DFT results

Cu$_3$Se$_2$ (P$\bar{4}$2$_1$m, no. 113) was studied in GGA-PBEsol, where its V/N equals 17 Å^3/atom. Experimentally, it has a volume of 17.54 Å³/atom (diffraction).
Within GGA-PBEsol, Pd$_6$SiGe$_2$ (P$\bar{6}$, no. 174) is found to have a V/N of 14 Å^3/atom.
Within GGA-PBEsol, Ag2NiSn (Pmn21) is found to have a V/N of 16 Å^3/atom.
L10 CuNi (P4/mmm, no. 123) was studied in CHGNet 0.3.0 (machine-learned potential), where its V/N equals 11 Å^3/atom.
Within GGA-PBE, Sc$_2$AlInO$_6$ (R3, no. 146) is found to have a V/N of 11 Å^3/atom.
TiZnRh$_2$ (P4/mmm, no. 123) was studied in GGA-PBEsol, where its V/N equals 14 Å^3/atom.
ZrCl$_4$ (P2/c, no. 13) was studied in PBE+D3(BJ) (remark: doubtful), where its V/N equals 28 Å^3/atom. In experiments on ZrCl4 (P2/c), the volume is 27.82 Å³/atom (diffraction).
Ge3Si3N8 (Pm) was studied in r2SCAN meta-GGA, where its V/N equals 11 Å^3/atom.
Within SevenNet-l3i5 (machine-learned potential), Tl$_2$FeGeTe$_4$ (I$\bar{4}$2m, no. 121) is found to have a V/N of 32 Å^3/atom.
Within GGA-PBE, Ga$_5$N$_3$As$_2$ (Cm, no. 8) is found to have a V/N of 16 Å^3/atom.
CdSnPAs (R3m, no. 160) was studied in PET-OMat-S (machine-learned potential), where its V/N equals 28 Å^3/atom.
zinc-blende InAs (F-43m) was studied in GGA-PBE, where its V/N equals 30 Å^3/atom. When InAs (F-43m) is measured, the volume is 27.79 Å³/atom (diffraction).
HgZn3Se4 (Cm) was studied in SevenNet-0 (machine-learned potential), where its V/N equals 25 Å^3/atom.
Within PET-OMat-S (machine-learned potential), Ti3Te4 (C2/m) is found to have a V/N of 24 Å^3/atom.
Within GGA-PBE, rock-salt NiH is found to have a V/N of 6 Å^3/atom.
Within GGA-PBEsol, MgZnO$_2$ (P3m1, no. 156) is found to have a V/N of 12 Å^3/atom.
Within PET-OMat-S+D3(BJ) (machine-learned potential), alpha-HfNCl is found to have a V/N of 19 Å^3/atom.
Within GGA-PBE, Pb$_2$TeS (P4/mmm, no. 123) is found to have a V/N of 32 Å^3/atom.
B$_2$NAs (R3m, no. 160) was studied in GFN1-xTB (tight binding), where its V/N equals 10 Å^3/atom.
MgCo$_2$ (P6$_3$/mmc, no. 194) was studied in EAM (force field), where its V/N equals 15 Å^3/atom.
Au$_2$WS$_4$ (P$\bar{4}$2m, no. 111) was studied in PBE+D3(BJ), where its V/N equals 24 Å^3/atom.
Li$_2$N$_2$S$_3$O$_3$ (C2, no. 5) was studied in MACE-MPA-0 (machine-learned potential), where its V/N equals 14 Å^3/atom.
Within SevenNet-0+D3(BJ) (machine-learned potential), SiGeN$_2$O (P2$_1$, no. 4) is found to have a V/N of 13 Å^3/atom.
Within GGA-PBEsol, Gd$_2$BiO$_2$ (I4/mmm, no. 139) is found to have a V/N of 20 Å^3/atom.